DFT results

Li2MnFeO4 [P2] | optB88-vdW | maximum atom-resolved spin moment: 3.517 μ_B
wurtzite mercuric telluride, on the lattice of CdTe | Stillinger-Weber (force field) | compression modulus: 41 GPa; vs measured: unstrained HgTe (zincblende, F-43m): bulk modulus = 43 GPa
trigonal Ag2MgHfSe4 [P-3m1, trigonal] | DFT-PBE (remark: doubtful: it includes the strain energy of another functional's geometry) | ΔEf: -0.60 eV/atom
L10 TiGa, +2.4% biaxial strain in the (001) plane | SCAN | N(E) within ~0.2 eV of EF: 0.671 states/eV per atom | average vF: 4.544 10⁵ m/s | strain energy: 10.70 meV atom⁻¹ | avg. in-plane stress (+ = tension): 4.585 GPa
WSSe, isolated sheet | HSE06@PBE (remark: doubtful) | CBM depth below vacuum: 3.60 eV
hexagonal InPbSi [P63/mmc, hexagonal] | DFT-PBE | N(E) within ~0.2 eV of EF: 0.562 states/eV per atom
Y2MnTiO6 [P4/mmm] | DFT-PBEsol | calculated band gap Eg: 0.00 eV
orthorhombic BTO (BaTiO3) [Amm2, orthorhombic], -2.4% biaxial strain in the (100) plane | DFT-PBE (remark: without LO-TO splitting) | highest Γ-point phonon frequency: 522 cm⁻¹; vs measured: unstrained BaTiO3 (Amm2): highest zone-centre phonon = 532 cm⁻¹ (Raman scattering)